HSE06@PBE run on Ga6 S1 Se5, As on the Se site (As_Se) (site 5 of 5) in a sheet, 1 of 15 replaced (remark: doubtful) finished: conduction band minimum below the vacuum level = 5.25 eV
HSE06@PBE run on wurtzite Si0.5Ge0.5 (10-10) surface (space group #186), 13.6 Å film with H-terminated surfaces finished: conduction band minimum below the vacuum level = 3.36 eV
HSE06@PBE run on Mo1 S2 Se2 W1 (space group #8), two-dimensional crystal, layer count 1 (remark: doubtful) finished: conduction band minimum below the vacuum level = 3.19 eV
DFT (LDA) run on B1 P1 (space group #194), two-dimensional crystal, layer count 1 finished: conduction band minimum below the vacuum level = 4.61 eV
rev-vdW-DF2 run on S1 Se1 W1 (space group #8), two-dimensional crystal, layer count 1 finished: conduction band minimum below the vacuum level = 3.80 eV
DFT-HSE06 run on Al1 In1 O4 Zn1 (11-20) surface (space group #160), thickness t = 6.6 Å finished: conduction band minimum below the vacuum level = 3.97 eV
DFT-HSE06 run on cotunnite-type CaH2 (space group Pnma), (010) surface, 5.3 Å film finished: conduction band minimum below the vacuum level = 0.97 eV
HSE06@PBE run on ZnSnI2Br4, sheet finished: conduction band minimum below the vacuum level = 4.78 eV
DFT-PBEsol run on CdTe, (10-10) film, about 12 Å thick finished: conduction band minimum below the vacuum level = 4.05 eV
DFT-PBEsol run on diamond cubic Si (001) surface, 10.9 Å film with H-terminated surfaces finished: conduction band minimum below the vacuum level = 3.90 eV
RPBE run on Sn2Ge2SeTe3 (space group Cm), (010) surface, 4.3 Å film finished: conduction band minimum below the vacuum level = 3.57 eV
HSE06+D4 run on ordered GaAs0.5Sb0.5 (11-20) surface (space group #156), thickness t = 8.4 Å finished: conduction band minimum below the vacuum level = 3.63 eV
DFT-PBEsol run on Cd5 S2 Se2 Te1 (100) surface (space group #44), thickness t = 6.4 Å finished: conduction band minimum below the vacuum level = 4.06 eV
r²SCAN0 run on Li1 Na2 O6 Rh3 (010) surface (space group #12), thickness t = 14.1 Å (remark: doubtful: the step to a band edge, which was taken from another method's bands, may not hold here) finished: conduction band minimum below the vacuum level = 2.47 eV
HSE06@PBE run on orthorhombic SnSe (space group #62), two-dimensional crystal, N = 2 layers finished: conduction band minimum below the vacuum level = 3.43 eV [experimental value: SnSe (orthorhombic (GeS-type, Pnma)): electron affinity 4.03 eV ((100) face, photoemission plus optical absorption)]
HSE06@PBE run on Hf2 S6 Zr1 (space group #12), two-dimensional crystal, N = 2 layers finished: conduction band minimum below the vacuum level = 4.87 eV
vdW-DF-cx run on m-ZrO2 (010) surface, thickness t = 10.4 Å finished: conduction band minimum below the vacuum level = 1.24 eV [experimental value: ZrO2 (phase not stated): electron affinity 2.5 eV]
DFT-HSE06 run on ZrTiO4 (space group I-4m2), (100) surface, 5.9 Å film finished: conduction band minimum below the vacuum level = 3.51 eV
DFT (LDA) run on rutile HfO2 (001) surface, thickness t = 4.8 Å finished: conduction band minimum below the vacuum level = 2.51 eV [experimental value: HfO2 (phase not stated): electron affinity 2.5 eV]
DFT-PBEsol run on ordered Sn0.5Ge0.5Te (010) surface (space group #8), thickness t = 6.4 Å finished: conduction band minimum below the vacuum level = 4.26 eV
DFT (LDA) run on 2H-MoTe2, two-dimensional crystal, N = 2 layers finished: conduction band minimum below the vacuum level = 4.12 eV [experimental value: MoTe2 (P63/mmc): electron affinity 4.14 eV (film, 5.6 nm, UPS valence edge combined with the Tauc gap)]
DFT-HSE06 run on AlAs, (110) film, about 14 Å thick finished: conduction band minimum below the vacuum level = 4.25 eV
SCAN run on As1 N2 Sb1, two-dimensional crystal finished: conduction band minimum below the vacuum level = 3.02 eV
DFT-PBEsol run on fluorite-type PbF2 (111) surface, thickness t = 6.8 Å finished: conduction band minimum below the vacuum level = 2.04 eV